First-principles data

Compound & Space group & Case & Method & Enthalpy of formation [eV per atom] & experiment \\
\hline
NaMg2PBr2 & P-3m1 & - & r2SCAN+rVV10 & -1.31 & - \\
P2Cl5IBr2 & Cm & - & r2SCAN+D4 & -0.61 & - \\
Hf4Gd2O11 & C222 & - & DFT (r2SCAN) & -3.70 & - \\
SnCs2GeCl6 & Fm-3m & - & hybrid DFT (HSE06) & -1.45 & - \\
demicheleite-(Cl) (BiSCl) & Pnma & - & HSE06+D3 & -0.76 & formation enthalpy = -208 kJ/mol, or -0.717 eV per atom (give or take 0.023, at 298 K, from decomposition pressures) \\
Sn3PbPd2 & R3m & - & DFT (PBEsol) & -0.35 & - \\
Li2Na15Te2 & I4/mmm & spin polarization neglected & DFT (PBE) & -0.29 & - \\
Si2B11O10S7 & P-3 & - & DFT (r2SCAN) & -1.65 & - \\
Fe2AgCl7 & C2/c & - & r2SCAN+U+rVV10 & -0.92 & - \\
Si3H3OBr7·H2O & P1 & spin polarization neglected & r2SCAN+D4 & -0.89 & - \\
MgMoO3 & Cc & - & r2SCAN+U & -2.39 & - \\
NbScO4 & P21/c & - & DFT (r2SCAN) & -3.32 & - \\
pyrite-type CuTe2 & - & - & DFT (r2SCAN) & -0.01 & - \\
TlNaRb2F6 & Fm-3m & - & DFT (r2SCAN) & -2.67 & - \\
RbMnBr3 & Pm-3m & - & r2SCAN+U+rVV10 & -1.56 & - \\
MnMoB2 & Pmc21 & - & DFT (r2SCAN) & -0.48 & - \\
RuRbCl6 & R-3 & - & r2SCAN+rVV10 & -1.17 & - \\
MoTiH4 & R-3m & - & DFT (r2SCAN) & -0.25 & - \\
FeLiSi & Pmmn & spin polarization neglected & DFT (r2SCAN) & -0.02 & - \\
AuNaSb & Pnma & - & PBE0 & -0.36 & - \\
NbLiN2 & Pnma & - & DFT (r2SCAN) & -1.14 & - \\
Al3ScCO4 & R3m & - & DFT (r2SCAN) & -2.50 & - \\
K3HTeO5 & P1 & - & r2SCAN+rVV10 & -1.56 & - \\
Cr2AsO6 & P42/mnm & - & DFT (PBE) & -1.63 & - \\
NiNd2KO5 & P21/c & - & r2SCAN+U & -2.61 & - \\
TcCdRb2Br6 & Fm-3m & - & DFT (r2SCAN) & -1.18 & - \\
GeSiH6 & R3m & - & r2SCAN+D4 & 0.06 & - \\
VCl3 & R-3 & - & r2SCAN+rVV10 & -1.70 & formation enthalpy = -134 kcal/mol (BiI3 type, 298 K) \\
VMn2NiO6 & P1 & - & r2SCAN+U & -1.97 & - \\
TcNiO3 & Pnna & - & r2SCAN+U & -1.49 & - \\
AgBaP & P63/mmc & - & DFT (PBE) & -0.77 & - \\
Mg3CdS4 & Pmn21 & - & DFT (r2SCAN) & -1.44 & - \\